Calculated properties

crystal  space group  case  functional  remark  result  measured
zinc molybdate  I4_1/a  -  SG4  -  mean clamped-ion dielectric constant 5.353; mean long-wavelength refractive index 2.314; birefringence Δn (ne − no) -0.196  -
copper(I) tetracyanoborate  P-43m  uniaxial ε_[001] = -4.5%, ε⊥ = 0  PBEsol  -  lowest ω_opt(Γ) (< 0 if imaginary) 45.15 1/cm; mean clamped-ion dielectric constant 3.375; mean long-wavelength refractive index 1.837; birefringence Δn (ne − no) -0.036  -
Ca4SOF4  C2/m  -  PBEsol  doubtful  electron band mass 0.50 m₀  -
L12 Ni3Sn  Pm-3m  -  LDA  -  density of states N(E) averaged over approximately EF ± 0.2 eV 0.675 states/eV per atom; average Fermi velocity 1.495 10⁵ m/s  -
V-Co compound V2Co3  I4/mmm  -  MS-B86bl  -  mean atomic volume 11.5 Å³ per atom  -
Ru-Ir-Ni compound Ru2IrNi  Pmm2  -  HSE06  -  density of states N(E) averaged over approximately EF ± 0.2 eV 0.875 states/eV per atom; average Fermi velocity 4.376 10⁵ m/s  -
strontium calcium iridium germanide SrCaIr4Ge4  Cmmm  (001)-plane biaxial strain: +1%  PET-OMat-S (machine-learned potential)  -  energy relative to the unstrained structure 2.426 meV per atom; avg. in-plane stress (+ = tension) 2.003 GPa  -
Mn2CoGe  F-43m  -  LDA  -  magnetic moment per atom 0.75 μB per atom  saturation moment per atom 0.7475 μB (polycrystal, 5 K, SQUID)